formula, space group, theory, remark, ΔE_f [eV/atom], expt.
brucite-type H2CdO2, -, DFT (LDA), -, -1.26, "formation enthalpy -560.7 kJ/mol (298 K, precipitate)"
tetragonal CrW2O9, "P4/mmm, tetragonal", MS2, doubtful: it includes the strain energy of another functional's geometry, -1.79, -
Rb3HI2, P4/mmm, PBE+D3(BJ), -, -1.12, -
tetragonal NbZrHfN3, "I4mm, tetragonal", PET-MAD-S 1.6 (machine-learned potential), -, -1.70, -
Cu4NiF7, F-43m, PBE+U, -, -1.59, -
trigonal ordered Si0.125Ge0.875, "P3m1, trigonal", DFT-PBEsol, -, 0.01, -
Ta5TiC3Si3, Cm, DFT-PBEsol, -, -0.46, -
orthorhombic SnHfS4, "Cmmm, orthorhombic", DFT-PBEsol, -, -0.88, -
Pb2TeS, Ima2, DFT-PBE, doubtful: it includes the strain energy of another functional's geometry, -0.29, -
La2ScAlSe6, P4/mmm, SevenNet-l3i5+D3(BJ) (machine-learned potential), -, -1.39, -
orthorhombic W3Ta, "Ama2, orthorhombic", r2SCAN+rVV10, -, 0.06, -
2H epsilon-gallium(II) selenide, -, DFT (LDA), -, -0.57, formation enthalpy -159 kJ/mol (298 K)
tetragonal TeMoO6, "I4/m, tetragonal", DFT-PBE, -, -1.27, -
tetragonal ordered Zr0.5Ti0.5O2, "P-4m2, tetragonal", DFT-PBE, -, -3.11, "ZrTiO4 (orthorhombic alpha-PbO2 type, disordered, Pbcn): formation enthalpy -2015 kJ/mol (powder, 298 K, oxide-melt solution calorimetry with tabulated oxide enthalpies)"
cubic CoCrBe2, "Fm-3m, cubic", MACE-MPA-0 (machine-learned potential), -, -0.07, -
tetragonal Zr3Sr2BaO9, "P4/mmm, tetragonal", r2SCAN+rVV10, doubtful: it includes the strain energy of another functional's geometry, -3.68, -
orthorhombic ZnCa2F6, "Immm, orthorhombic", DFT-PBEsol, -, -3.32, -
In4TeSe2S, P3m1, MACE-MPA-0+D3(BJ) (machine-learned potential), -, -0.45, -
WSn3Se3Te5, P3m1, vdW-DF-C09, doubtful: it includes the strain energy of another functional's geometry, -0.02, -
CoRu2Si6, Immm, DFT-PBEsol, -, -0.47, -
trigonal ordered Nb0.5Ta0.5Se0.5Te1.5, "P3m1, trigonal", vdW-DF2, -, -0.35, -
MgGa2As2, Cmmm, DFT (r2SCAN), -, 0.15, -
trigonal Lu2S2Se, "P-3m1, trigonal", PBE+D3(BJ), doubtful, -1.57, -
orthorhombic TaSi4C5, "Imm2, orthorhombic", DFT-PBEsol, -, -0.04, -